Compound, Symmetry, System, Functional, Remark, Result, observed
Li2RaGeSe4, "I-42m, no. 121", "[100] axis strained by -2.4%, remaining dimensions unchanged", SOGGA, -, directional harmonic mean hole mass ⟨1/mh*⟩⁻¹ 0.723 mₑ; strain energy per atom 3.227 meV/atom; applied uniaxial stress (σ > 0 for tension) -1.641 GPa, -
Zr2MoSi2, P4/mbm, -, DFT-PBEsol, -, mean density of states in a window of roughly ±0.2 eV centred on EF 0.360 states/eV per atom, -
rhombohedral BaTiO3, -, -, DFT-r2SCAN, -, cell volume per atom 13.0 A^3/atom, volume = 12.83 Å³/atom (diffraction)
C3F6, P-1, at 2 GPa, rVV10, -, cell volume per atom 11.1 A^3/atom, -
BeTe, F-43m, -0.8% biaxial strain in the (111) plane, DFT (LDA), -, computed energy gap 1.82 eV, unstrained BeTe (F-43m): band gap = 2.8 eV (indirect)
Pt4CuZn3, "I4/mmm, no. 139", -3% isotropic strain within the (110) plane, PET-OMat-S (machine-learned potential), -, strain energy per atom 21.86 meV/atom; mean in-plane stress σ∥ (positive = tensile) -8.074 GPa, -
La2Rh4CoAs3, P-4m2, -, MACE-MPA-0 (machine-learned potential), without LO-TO splitting, top zone-centre optical mode 224 cm⁻¹, -
C18H8Se4, "P21/c, no. 14", keeping the C18H8S4 lattice, DFT (LDA), -, electron band mass 2.80 mₑ, -